crystal & symmetry & theory & result & experiment \\
\hline
Ba₃CaO₄ & Amm2, No. 38 & HSE06 & calculated least direct gap 3.75 eV & - \\
gamma-Na₂BeF₄ & - & HSE06 & calculated least direct gap 9.23 eV & - \\
MgAlO(PO₄) & P2₁/c, No. 14 & HSE06 & calculated least direct gap 7.15 eV & - \\
MgAgAs-type HfNiSn & - & HSE06 & calculated least direct gap 1.50 eV; calculated band gap with spin-orbit coupling 0.40 eV & band gap 0.22 eV (half-Heusler, approximate, undoped) \\
CuPS₃ & P4₂/mnm, No. 136 & HSE06 & calculated least direct gap 2.35 eV & band gap 2.2 eV (298 K, UV-vis diffuse reflectance) \\
Gd3InO6 & R-3 & HSE06 & calculated least direct gap 5.20 eV; density 7.53 g/cm³; energy above competing phases 8 meV/atom & - \\
CaC2-type BaO₂ & - & HSE06 & calculated least direct gap 3.84 eV; calculated band gap with spin-orbit coupling 3.83 eV & - \\
Cs2Sr3I8 & C2/m & HSE06 & calculated least direct gap 5.07 eV & - \\
Cu₂InAlSe₂S₂ & P1, No. 1 & HSE06 & calculated least direct gap 1.73 eV & - \\
Ca3MoO6 & R-3 & HSE06 & calculated least direct gap 4.02 eV & - \\
Ag₂CdSiTe₃Se & P1, No. 1 & HSE06 & calculated least direct gap 1.54 eV & - \\
Ca3Tc2O7 & Cmc21 & HSE06 & calculated least direct gap 2.80 eV; density 4.83 g/cm³; energy above competing phases 3 meV/atom & - \\
NaI₃O₈ & P4̄, No. 81 & HSE06 & calculated least direct gap 4.72 eV & - \\
Ni₅O₈ & R3̄m, No. 166 & HSE06 & calculated least direct gap 2.34 eV; density 5.26 g/cm³; energy above competing phases 167 meV/atom & - \\
Mg₃Te₂Se & Cc, No. 9 & HSE06 & calculated least direct gap 3.20 eV; calculated band gap with spin-orbit coupling 2.98 eV & - \\
LiZnPO₄·H₂O & Pna2₁, No. 33 & HSE06 & calculated least direct gap 6.31 eV & - \\
Cd₂Ge₂Sb₃P & C2, No. 5 & HSE06 & calculated least direct gap 0.44 eV; calculated band gap with spin-orbit coupling 0.32 eV & - \\
CuBe2GaTe4 & I-42m & HSE06+D3 & calculated least direct gap 2.35 eV; calculated band gap with spin-orbit coupling 1.26 eV; density 5.80 g/cm³; energy above competing phases 19 meV/atom & - \\
SrGa2Te4 & Cccm & HSE06 & calculated least direct gap 1.24 eV; calculated band gap with spin-orbit coupling 0.85 eV & SrGa2Te4 (I4/mcm): band gap 0.93 eV (powder, 295 K, diffuse reflectance) \\
SrGeSe2 & Cc & HSE06 & calculated least direct gap 2.11 eV & - \\
ZrOTe & P4/nmm, No. 129 & HSE06 & calculated least direct gap 1.50 eV; calculated band gap with spin-orbit coupling 1.02 eV & - \\
Cs₂Na₄Zn₂O₅ & P4₂/mnm, No. 136 & HSE06 & calculated least direct gap 3.08 eV & - \\
KNaS & Pnma, No. 62 & HSE06 & calculated least direct gap 3.62 eV & - \\
Rb₂Sr₃I₈ & C2/m, No. 12 & HSE06 & calculated least direct gap 5.05 eV & - \\